Computed values

| Formula | Space group | Case | Theory | Remark | Result | observed |
|---|---|---|---|---|---|---|
| MnSrSbF | P4/nmm, #129 | - | HSEsol | - | calculated smallest valence-to-conduction band gap at the same k-point 1.626 eV; largest on-site spin moment 4.269 μ_B | - |
| InHg$_2$AgY$_4$ | R$\bar{3}$m, #166 | +1.12% shear deformation between [0001] and [11$\bar{2}$0] | DFT (r2SCAN) | - | mean NN distance 3.147 angstrom; shortest bond length from Ag to its first coordination sphere 3.144 angstrom; longest Ag bond length in the first coordination shell 3.195 angstrom | - |
| Cd$_3$SeTe$_2$ | P3m1, #156 | at 6 gigapascals | PBEsol+D3(BJ) | - | calculated smallest valence-to-conduction band gap at the same k-point 0.410 eV | - |
| SnMn$_6$GeC$_2$ | P4/mmm, #123 | - | PET-OMat-S (machine-learned potential) | - | B$_0$ 109 GPa | - |
| Ni$_7$Hg$_3$Ba$_2$O$_{14}$ | C2/m, #12 | - | PBE+U | - | ΔH$_f$ -1.13 eV atom⁻¹ | - |
| SnO$_2$ | Pbcn, #60 | in the unit cell of PbO$_2$ | hybrid DFT (HSE06) | - | calculated smallest valence-to-conduction band gap at the same k-point 1.310 eV | SnO2 (Pbcn): band gap 3.74 eV (film, optical transmission) |
| GaCu$_2$Sr | R$\bar{3}$m, #166 | +1% axial strain along [0001] at fixed cross-section | DFT (r2SCAN) | - | mean NN distance 2.614 angstrom; shortest bond length from Cu to its first coordination sphere 2.476 angstrom; longest Cu bond length in the first coordination shell 2.546 angstrom | - |
| ordered Sn$_{0.5}$Ge$_{0.3}$Si$_{0.2}$ | Cm, #8 | - | GFN1-xTB (tight binding) | - | average volume per atom 27.9 Å^3/atom | - |
| VMnNaF$_6$ | P4$_2$nm, #102 | +1% equibiaxial strain in (001), other strain components zero | DFT (LDA) | - | density of electronic states g(E) within roughly 0.4 eV on either side of the Fermi level 0.459 states/eV per atom; spin polarisation near the Fermi level 100 %; largest on-site spin moment 4.121 μ_B | - |
| Sc2O2Te | I4/mmm | - | DFT-PBE | - | ΔH$_f$ -2.75 eV atom⁻¹ | - |
| NiCo$_4$Si$_{10}$ | R$\bar{3}$m, #166 | +2.4% isotropic strain within the (10$\bar{1}$0) plane | DFT (r2SCAN) | - | average volume per atom 12.9 Å^3/atom | - |
| MoSSe | P3m1, #156 | - | DFT (LDA) | doubtful: it includes the strain energy of another functional's geometry | ΔH$_f$ -0.90 eV atom⁻¹ | - |
| ordered Ta$_{0.5}$Nb$_{0.5}$P | Pmm2, #25 | - | SCAN | - | ΔH$_f$ -1.00 eV atom⁻¹ | - |
| Ti$_8$CN$_3$ | C222, #21 | +1% isotropic strain within the (001) plane | DFT-PBEsol | - | density of electronic states g(E) within roughly 0.4 eV on either side of the Fermi level 0.509 states/eV per atom; strain-induced change in total energy 2.211 meV per atom; ⟨σ$_∥$⟩ (tension positive) 2.916 GPa | - |
| ordered In$_{0.5}$Ga$_{0.5}$Te | P$\bar{6}$m2, #187 | - | PBE+D3(BJ) | - | average volume per atom 32.4 Å^3/atom | - |
| Zn$_2$CaP$_2$ | P$\bar{3}$m1, #164 | - | DFT-PBE | - | ΔH$_f$ -0.76 eV atom⁻¹ | - |
| SnGeS4 | Cmmm | - | PBE+D3(BJ) | doubtful: it includes the strain energy of another functional's geometry | ΔH$_f$ -0.23 eV atom⁻¹ | - |
| Ga$_2$Cr$_2$SrO$_7$ | C2/c, #15 | - | PBE+U | - | average volume per atom 14.7 Å^3/atom | - |
| TaVO$_4$ | Cmmm, #65 | at 15 gigapascals | DFT-PBEsol | doubtful | largest on-site spin moment 1.580 μ_B | - |
| ordered W$_{0.5}$Mo$_{0.5}$C | P6$_3$/mmc, #194 | -1.5% isotropic strain within the (0001) plane | DFT-PBEsol | - | density of electronic states g(E) within roughly 0.2 eV on either side of the Fermi level 0.266 states/eV per atom; strain-induced change in total energy 12.21 meV per atom; ⟨σ$_∥$⟩ (tension positive) -12.91 GPa | - |
| TaHfGe$_2$ | P4/mmm, #123 | - | MACE-MPA-0 (machine-learned potential) | without LO-TO splitting | maximum zone-center phonon frequency (no LO-TO splitting) 203 cm-1 | - |
| Nb$_2$Se$_3$ | P2$_1$/m, #11 | -1.2% axial strain in the [100] direction | DFT-PBE | - | average volume per atom 20.5 Å^3/atom | unstrained Nb2Se3 (P21/m): volume 20.02 Å³/atom (diffraction) |
| HfTiO4 | I-4m2 | -1% biaxial strain in the (001) plane | hybrid DFT (HSE06) | - | calculated band gap E$_g$ 3.91 eV | HfTiO4 (orthorhombic, Pbcn): optical gap 3.42 eV (film, annealed, indirect allowed transition, XPS Hf:Ti 0.38:0.62, optical absorption) |
| W3MoSe2Te6 | Pm | - | r²SCAN+D3(BJ) | - | unit-cell parameter a 6.147 angstrom; b-axis length 3.445 angstrom; c-axis lattice parameter 13.92 angstrom; theoretical density 8.857 g cm⁻³; mean NN distance 2.686 angstrom; conventional unit-cell parameter β 91.72 deg | - |